CSi₇ (space group No. 6)
functional: GFN1-xTB (tight binding)
calculated direct band gap: 0.258 eV

gamma-gallium selenide, (0001) in-plane biaxial strain of -2%
functional: PBE+D3(BJ)
calculated direct band gap: 1.275 eV
experiment: unstrained GaSe (R3m): band gap = 2.1 eV (Photoluminescence)

rhombohedral Al4C3 (space group R-3m)
functional: PBE0
calculated direct band gap: 3.642 eV

rocksalt sodium fluoride (space group No. 225), +2% [110] uniaxial strain, lateral dimensions fixed
functional: PBE0@PBE
calculated direct band gap: 8.886 eV
experiment: unstrained NaF (Fm-3m): band gap = 11.5 eV (approximate value)

SnSi5C6 (space group R3), -2.25% uniaxial strain along [1-100], other dimensions held
functional: PBE
calculated direct band gap: 2.429 eV

ordered Si₀.₂₅Ge₀.₇₅O₂ (space group No. 71)
functional: PBEsol
calculated direct band gap: 2.258 eV

ordered BeSe₀.₅S₀.₅ (space group No. 115)
functional: PBEsol+D3(BJ)
calculated direct band gap: 2.719 eV

hafnium germanate (HfGeO₄) (space group No. 115)
functional: PBE+U
calculated direct band gap: 1.030 eV

GeSi3 (space group P-6m2), +1.5% biaxial strain in the (11-20) plane, other dimensions held
functional: HSE06
calculated direct band gap: 1.316 eV

GeSSe, 2D sheet
functional: HSE06
calculated direct band gap: 1.400 eV

delta-HAlO₂ (space group No. 58)
functional: PBE0
calculated direct band gap: 8.688 eV

strontium hafnate (SrHfO₃) (space group No. 221), lattice fixed to that of SrMoO₃
functional: LAK
calculated direct band gap: 4.992 eV
experiment: SrHfO3 (Pnma): band gap = 6.1 eV (film, spectroscopic ellipsometry)

BaPbPI (space group Pmm2), at 2 GPa
functional: HSE06
calculated direct band gap: 1.212 eV

Ba₂TiZrO₆ (space group No. 123)
functional: GLLB-SC
calculated direct band gap: 3.951 eV

barium indium niobate (Ba₂InNbO₆) (space group No. 123)
functional: HSE03
calculated direct band gap: 2.535 eV

germanium carbide (GeC) (space group No. 156)
functional: GW (G₀W₀@PBEsol)
calculated direct band gap: 4.156 eV